Simulation summary

- CaPbTi2O6 (space group P4mm): HSE06 hybrid DFT theoretical band-gap energy 3.4 eV
- zircon-type CrCaO4: revPBE theoretical band-gap energy 2.3 eV
- half-Heusler TiCoSb (space group F-43m), -2.4% uniaxial strain along [110]: GW (G0W0@PBE) theoretical band-gap energy 1.3 eV
- GaBiS3 (space group R3c), same cell size and shape as BiInS3: PBE0@PBE theoretical band-gap energy 1.7 eV
- GaAuSSe (space group P-6m2), same cell size and shape as InGaSSe: HSE06 hybrid DFT theoretical band-gap energy 0.0 eV
- Hg3AsSe4I, freestanding sheet: GLLB-SC theoretical band-gap energy 3.1 eV
- MoRh (space group Cmmm), on the lattice of MoAg: r2SCAN meta-GGA theoretical band-gap energy 0.0 eV [expt.: unstrained MoRh (phase not stated): band gap = 0 eV (a metal, no gap)]
- ZrSi2O6 (space group C2): DFT (PBE) theoretical band-gap energy 5.3 eV
- GaScO3 (space group R32), +2% isotropic strain within the (0001) plane: DFT (PBE) theoretical band-gap energy 3.3 eV
- ZnCa5O6 (space group P2/m): HSE06@PBE theoretical band-gap energy 5.0 eV
- cubic HfPbO3 (space group Pm-3m), at 16 gigapascals: HSE06@PBE theoretical band-gap energy 3.5 eV [expt.: HfPbO3 (perovskite, Pbam) at ambient pressure: band gap = 3.4 eV (optical measurement)]
- Na3As-type Na3Sb, +3% axial strain along [1-100] at fixed cross-section: DFT-LDA theoretical band-gap energy 0.3 eV [expt.: Na3Sb (hexagonal, P63/mmc): band gap = 1.1 eV (n-type photocathode)]
- CaC2-type BaO2: PBE0@PBE theoretical band-gap energy 4.7 eV
- rutile SnO2 (space group P42/mnm), +0.8% uniaxial strain along [001]: DFT (PBEsol) (remark: doubtful) theoretical band-gap energy 1.0 eV [expt.: unstrained SnO2 (P42/mnm): band gap = 3.6 eV (300 K, optical)]
- LiLaMo2O8 (space group I-4): LAK theoretical band-gap energy 4.0 eV
- scheelite-type MoCaO4, under biaxial strain of -1.5% in the (001) plane, other dimensions fixed: HSE06@PBE theoretical band-gap energy 5.3 eV [expt.: unstrained MoCaO4 (tetragonal scheelite, I41/a): band gap = 4.5 eV (single crystal, optical absorption)]
- Cu2CsI3 (space group Cmcm): HSEsol theoretical band-gap energy 3.3 eV
- Sn2PbAu2Li (space group R3m): DFT-LDA theoretical band-gap energy 0.0 eV
- ScAlO3 (space group R3c), +3% biaxial strain in the (0001) plane, other dimensions held: HSEsol theoretical band-gap energy 6.3 eV
- cubic CaTiO3 (space group Pm-3m), -1% biaxial strain in the (001) plane: vdW-DF-cx theoretical band-gap energy 1.8 eV [expt.: unstrained CaTiO3 (Pnma): band gap = 3.5 eV (powder)]
- PbSnP2 (space group R3m), +3% biaxial strain in the (0001) plane: HSE06@PBE (remark: doubtful: the step to a band edge, which was taken from another method's bands, may not hold here) theoretical band-gap energy 0.5 eV
- Zn2MgCdSe4 (space group P-42m), under biaxial strain of +2.4% in the (110) plane, other dimensions fixed: DFT (PBE) theoretical band-gap energy 1.0 eV
- PdNa2C2 (space group P-3m1), at 2.5 gigapascals: DFT (PBEsol) theoretical band-gap energy 0.7 eV [expt.: PdNa2C2 (P-3m1) at ambient pressure: smallest direct gap = 2.09 eV (powder, diffuse reflectance)]
- MoSeTe (space group C2/m): HSE06 hybrid DFT theoretical band-gap energy 1.2 eV